Simulation summary

formula  symmetry  system  theory  remark  result  expt.
TaTe5  Cmcm, No. 63  -  Meep, on r²SCAN  -  wire grid polarizer contrast ratio at 365 nm 26.2 dB; transmission of the wire grid at 365 nm 65 %  -
YPt2In  P63/mmc  -  DFT-r2SCAN  -  coherence length ξ of the defect-free superconductor calculated with the r2SCAN functional 1343 nm; London magnetic penetration depth of the defect-free crystal from r2SCAN 49 nm; λep⟨(ħω)²⟩ with the r²SCAN functional 69 meV²; r2SCAN logarithmically averaged phonon energy ħω_log 10.5 meV  -
Nd5CuBi3  P63/mcm  -  r²SCAN, for the best-conducting or the mean polarisation  above a zero of ε1 at 1.36 eV that is too damped to count  lowest plasmon energy for the electric field along the most conductive direction or averaged over directions 13.59 eV  -
CaZn2P2  P-3m1, No. 164  -  DFT-HSE06  -  enthalpy of formation -0.8 eV/atom  -
YAl2Si2  P-3m1, No. 164  -  DFT-r2SCAN  -  bulk modulus B 83 GPa  -
cubic RbCaF3  -  -  DFT-r2SCAN  -  volume 18 Å^3/atom  volume = 17.56 Å³/atom (diffraction)
NbSiSb  P4/nmm, No. 129  -  Ziman's formula (on r²SCAN's electron-phonon coupling, with PBEsol's spin-orbit correction)  -  phonon-limited TCR at room temperature (r2SCAN, including any SOC correction) 0.391 % per K  -
ordered In0.25Al0.75N  Cm, No. 8  -  TASK  -  calculated TASK band gap indirectness (E_dir − Eg) 0.00 eV  -
Ca3AsN  Pnma  (100) surface  r²SCAN+rVV10  -  surface energy per unit area 1.0 J/m2  -
Zr2NiGa3  Cm  -  DFT-r2SCAN  -  r2SCAN square-wire resistivity ρ (w = 8 nm, T = 300 K, any SOC correction included) 56.4 μΩ·cm; electron Drude lifetime τD at room temperature from r2SCAN, with spin–orbit correction if any 10.9 fs; phonon contribution to the resistivity at 77 K from Ziman's formula with the r2SCAN functional and any spin-orbit coupling (SOC) correction 6.79 μΩ·cm; r²SCAN intraband plasma frequency with spin-orbit coupling correction, if any 3.29 eV; phonon-limited TCR at room temperature (r2SCAN, including any SOC correction) 0.358 % per K; ρ_max/ρ_min over crystal directions 1.74  -
MgCrO4  Cmcm, No. 63  -  Slack's formula on r²SCAN's elastic constants  -  lattice thermal conductivity estimated with the Slack equation at room temperature 9.5 W m-1 K-1  -
(221) FeBe3 surface  Pm-3m, No. 221  -  DFT-r2SCAN  -  surface energy per unit area 2.9 J/m2  -
Rb2AuI4  Pbam, No. 55  -  DFT-r2SCAN  -  crystal density 4.54 g cm⁻³; ΔE vs. competing phases 46 meV atom⁻¹; cohesive energy 2.43 eV/atom  -
(111) CoGe2 surface  Fm-3m, No. 225  non-spin-polarized  DFT-r2SCAN  -  workfunction 4.9 eV  -
BaZnOTe  P63mc, No. 186  compare: mixture  DFT (LDA)  -  LDA equilibrium volume 24.12 Å^3/atom; LDA formation energy -1.771 eV/atom  -
CaGa2GeN4  I-42m  -  DFT-r2SCAN  -  bulk modulus B 153 GPa  -
Rb2Ag2Zn  Immm, No. 71  spin-orbit: if heavy  r²SCAN with the coupling to phonons  -  electronic heat capacity coefficient calculated with r2SCAN, after any correction for spin-orbit interaction 7.71 mJ/(mol K²)  -
Ag2HgSiSeS3  Cm, No. 8  -  PBEsol, with HSE06's band energies  -  share of electron resistivity from LA and TA phonon scattering (nearest 5%) 5 %; electron momentum relaxation time 36 fs; best-axis electron mobility from a full-matrix-element calculation 360 cm² V⁻¹ s⁻¹; absolute value of the Seebeck coefficient S at n = 10¹⁸ cm⁻³ (n-type, same model) 280 μV/K; HSE06 electron DOS effective mass 0.20 m_0; weighted electron mobility μ(m*_DOS/me)^(3/2) 26 cm² V⁻¹ s⁻¹  -
ordered Hf0.5Zr1.5N  Amm2, No. 38  -  DFT-r2SCAN  -  enthalpy of formation -1.4 eV/atom  -
NbSi  Cmcm  (111) surface  DFT-r2SCAN  -  workfunction 4.5 eV  -
Lu2PtN2  I4/mmm, No. 139  -  DFT-r2SCAN  -  net magnetic moment μ 0.0 μB per atom  -
ScAlO3 perovskite  Pnma  -  PBE0  -  calculated minimum direct energy gap 7.54 eV; crystal density 4.31 g cm⁻³; ΔE vs. competing phases 25 meV atom⁻¹  density = 4.28 g/cm³ (perovskite)
PbZn2O4  Imma, No. 74  -  DFT-HSE06  -  enthalpy of formation -1.2 eV/atom  -
Ba2YTaO6  Fm-3m  (210) surface  DFT-r2SCAN  -  surface energy per unit area 1.3 J/m2  -